Within PBE, monoclinic Ga3PAsSb in Cm is found to have an atomic volume of 25 Å3/atom.
Experiment gives unstrained PbSe (Fm-3m) a volume of 28.71 Å³/atom (diffraction). Within PBE, rock-salt lead selenide in Fm-3m (-2% biaxial strain in the (111) plane) is found to have an atomic volume of 29 Å3/atom.
trigonal ordered W0.5Mo0.5Al5 in P312 (+1% biaxial strain in the (0001) plane) was studied in EAM (force field), where its atomic volume equals 17 Å3/atom.
tetragonal ordered PdSi0.25Ge0.75 in I4mm (-2.4% uniaxial strain along [100]) was studied in PBE+rVV10L, where its atomic volume equals 15 Å3/atom.
Within PBEsol, monoclinic HfSnO4 in P21/c is found to have an atomic volume of 12 Å3/atom.
tetragonal MoGeSi in I4mm (+2.4% biaxial strain in the (110) plane) was studied in MACE-MPA-0 (machine-learned potential), where its atomic volume equals 15 Å3/atom.
Within PET-MAD-S 1.6 (machine-learned potential), monoclinic TaNbV2O10 in Pm is found to have an atomic volume of 13 Å3/atom.
Within PET-OMat-S (machine-learned potential), monoclinic ordered Ga0.25In0.75N in Cm is found to have an atomic volume of 15 Å3/atom.
Within GFN1-xTB (tight binding), monoclinic In6P5Sb in Cm (+0.5% uniaxial strain along [100]) is found to have an atomic volume of 28 Å3/atom.
orthorhombic MnFe3Ni3Co in Pmm2 was studied in MACE-MPA-0 (machine-learned potential), where its atomic volume equals 12 Å3/atom.
Within r²SCAN, cubic Hf4CN3 in Pm-3m (-0.5% biaxial strain in the (001) plane) is found to have an atomic volume of 12 Å3/atom.
Within PET-OMat-S (machine-learned potential), tetragonal Ru8CuAl7 in I4/mmm (+0.5% biaxial strain in the (001) plane) is found to have an atomic volume of 14 Å3/atom.
CuAgTa2O6 in R32 was studied in MACE-MPA-0 (machine-learned potential), where its atomic volume equals 12 Å3/atom.
monoclinic Ta2HfNbV2C4 in Pm was studied in MACE-MPA-0 (machine-learned potential), where its atomic volume equals 12 Å3/atom.
SnGeO2 in P4/nmm (+1.5% biaxial strain in the (001) plane) was studied in vdW-DF-cx, where its atomic volume equals 16 Å3/atom.
Within r²SCAN, monoclinic Hf2VNiSi4 in Pm is found to have an atomic volume of 15 Å3/atom.
Within PET-OMAD-S (machine-learned potential), tetragonal K4Cd2CS2 in P4/mmm (at 1.5 GPa) is found to have an atomic volume of 24 Å3/atom.
Within PBEsol, rhombohedral ordered W0.4Mo0.6 in R-3m is found to have an atomic volume of 16 Å3/atom.
Within PBE+D3(BJ), orthorhombic CdSn2Zn3O6 in Pmm2 (at 6 GPa) is found to have an atomic volume of 12 Å3/atom.
cubic PbGe in F-43m was studied in RPBE, where its atomic volume equals 35 Å3/atom.
Within PBEsol, BaGa2 in P4/nmm is found to have an atomic volume of 27 Å3/atom.
Within PBEsol, tetragonal IrNi3CuAl5 in P4mm is found to have an atomic volume of 12 Å3/atom.
Within rev-vdW-DF2, tetragonal CuSn3O4 in P4mm is found to have an atomic volume of 17 Å3/atom.
orthorhombic LiCo2Ga3O8 in Pmna was studied in PBE+U, where its atomic volume equals 10 Å3/atom.
Within PBE, rhombohedral Ga5P2As2Sb in R3m is found to have an atomic volume of 24 Å3/atom.
Within SevenNet-0 (machine-learned potential), rhombohedral NbZr3O8 in R-3m (at 7.5 GPa) is found to have an atomic volume of 11 Å3/atom.
monoclinic BaSb2 in P21/m (+2.4% uniaxial strain along [001]) was studied in PBEsol, where its atomic volume equals 34 Å3/atom.
Within r²SCAN, trigonal PtNiAl3 in P3m1 (at 8 GPa) is found to have an atomic volume of 14 Å3/atom.
In the lab, GeSe (Pnma) at ambient pressure shows a volume of 22.57 Å³/atom (diffraction). Within PBE, GeSe in P63mc (at 2 GPa) is found to have an atomic volume of 28 Å3/atom.
Within rigid-ion Morse (force field), tetragonal Ba2SrTi3O9 in P4mm (remark: doubtful) is found to have an atomic volume of 13 Å3/atom.
orthorhombic Y2Sc5GaN8 in C222 was studied in SCAN, where its atomic volume equals 12 Å3/atom.
monoclinic In6AlN7 in C2/m was studied in SevenNet-0 (machine-learned potential), where its atomic volume equals 13 Å3/atom.